## Bi3InSn2Se8 (C2/m)
r2SCAN+rVV10 results
elastic shear modulus: 20 GPa
elastic modulus (E): 51 GPa

## Zr2CoNi (Amm2), (111) surface
r2SCAN meta-GGA results
surface energy per unit area: 1.86 J m-2

## hexagonal Sr5Bi3 (P6_3/mcm, no. 193)
GGA-PBEsol results
elastic shear modulus: 21 GPa
elastic modulus (E): 51 GPa

## monoclinic yttrium nickel manganite (Y2NiMnO6) (P2_1/c, no. 14)
r2SCAN meta-GGA results
max. atomic moment: 2.60 Bohr magnetons
net magnetization: 0.54 T
measured: ordered moment 3.12 μB (for Mn, 10 K, neutron powder diffraction), saturation moment per atom 0.497 μB (polycrystal, 5 K, magnetization up to 5 T)

## ZrMoN (P4/nmm), (001) surface
RPBE results
RPBE adsorption energy of N: 1.47 eV

## (11-1) monoclinic HfZr4N surface (C2/c, no. 15)
r2SCAN meta-GGA results
surface energy per unit area: 2.03 J m-2

## Ag2CdGeTeS3 (Cm)
the study of doping limits (r2SCAN+rVV10, against HSE06's band edges) results
EC − EF at the n-type doping limit: 0.37 eV
Fermi-level limit for hole doping, measured upward from the top of the valence band: 0.12 eV
lower of the n-type and p-type doping limits: 0.12 eV

## (001) tetragonal YBi2O4Cl surface (P4/mmm, no. 123)
r2SCAN meta-GGA results
remark: may be polar
surface energy per unit area: 1.05 J m-2

## V2AlC MAX phase (P63/mmc)
r2SCAN meta-GGA results
elastic shear modulus: 139 GPa
elastic modulus (E): 333 GPa
measured: shear modulus 116 GPa (polycrystal, ultrasonic speeds of sound), Young's modulus 277 GPa (polycrystal, sound velocity)

## Sc2ZrN3 (P2/m)
r2SCAN+rVV10 results
incompressibility: 237 GPa

## (011) orthorhombic BaZn2O3 surface (Immm, no. 71)
r2SCAN meta-GGA results
remark: about 1.4 eV more on a face of like energy
semilocal EA: 1.03 eV
VBM depth below vacuum (semi-local functional): 3.09 eV

## orthorhombic Cd2MnO4 (Pbam, no. 55)
r2SCAN+rVV10 results
average volume per atom: 11.3 Å³ per atom

## (010) orthorhombic HfCd7Sb16 surface (I222, no. 23)
r2SCAN+rVV10 results
ionization potential (IP): 4.28 eV

## Bi3SbS6 (P21/m)
a fit to the RPA's screening (on r2SCAN's bands) results
range-separation parameter μ: 1.21 Å⁻¹

## Ca3UO6 (P21/c)
r2SCAN meta-GGA results
elastic shear modulus: 53 GPa
elastic modulus (E): 137 GPa

## hexagonal MgMoN2 (P6_3/mmc, no. 194)
DD-r2SCANH with spin-orbit coupling results
excess of the smallest direct bandgap over the fundamental bandgap at the DD-r2SCANH level: 0.99 eV

## (111) tetragonal Hf3Ge surface (P4_2/n, no. 86)
r2SCAN meta-GGA results
E_vac − EF: 3.99 eV

## monoclinic Sr15Cu8CdO24 (C2, no. 5)
HSE06 hybrid DFT results
average volume per atom: 14.3 Å³ per atom

## white P (P-1), interstitial H
the study of a defect in DD-RSH-CAM (with r2SCAN+rVV10's lattice and size correction) results
DD-RSH-CAM acceptor transition level of the defect relative to the valence band maximum: 2.95 eV
distance of the deepest charge transition level from the closer band edge, calculated with DD-RSH-CAM: 1.81 eV
depth of the hydrogen interstitial donor level below the conduction band edge, from DD-RSH-CAM: 2.72 eV
DD-RSH-CAM formation energy of H_i⁺ at the VBM referenced to H2 gas: -0.10 eV

## tetragonal Y3Si6N11 (P4bm, no. 100), interstitial silver atom (Ag(i))
the study of a defect (r2SCAN, against HSE06's band edges) results
defect formation energy (DFE) with EF at the center of the band gap, under defect-favoring growth conditions: 1.94 eV
midgap interstitial formation energy E_form relative to the elemental phase: 1.94 eV

## Zr3Si2 (P4/mbm), (310) surface
r2SCAN meta-GGA results
E_vac − EF: 3.78 eV

## PbMg7Cd4Zn4S16 (I-4)
r2SCANh results
average volume per atom: 23.1 Å³ per atom

## trigonal barium metatantalate (BaTa2O6) (P-31m, no. 162), (10-11)-oriented surface
r2SCAN meta-GGA results
surface energy per unit area: 0.70 J m-2

## Bi5TiNbWO15 (Cc)
r2SCAN meta-GGA results
theoretical density: 8.56 g cm⁻³
ΔE vs. competing phases: -2 meV per atom
cohesive energy of the solid: 5.23 eV per atom

## triclinic Sr4Hf3GeO12 (P-1, no. 2)
r2SCAN meta-GGA results
magnetic moment per atom: 0.00 μB per atom

## Ra3Lu4O9 (R-3)
r2SCAN+rVV10 results
elastic shear modulus: 62 GPa
elastic modulus (E): 159 GPa

## SrRh3P2 (C2/m)
r2SCAN meta-GGA results
incompressibility: 154 GPa

## (001) tetragonal VZn2 surface (I4/mmm, no. 139)
r2SCAN meta-GGA results
E_vac − EF: 4.43 eV

## (111) tetragonal FeCoAl2 surface (P4/mmm, no. 123), slab: large
r2SCAN meta-GGA results
adsorption energy E_ads of Cl at the r2SCAN level: -1.349 eV

## orthorhombic Sc3GeTe2 (Fddd, no. 70)
HSE06 hybrid DFT results
calculated band-gap energy: 0.00 eV

## tetragonal HgZn16Be15Se32 (I-4, no. 82)
B3LYP results
average volume per atom: 21.0 Å³ per atom

## tetragonal TlCu7In8S16 (I-4, no. 82)
r2SCANh results
average volume per atom: 22.2 Å³ per atom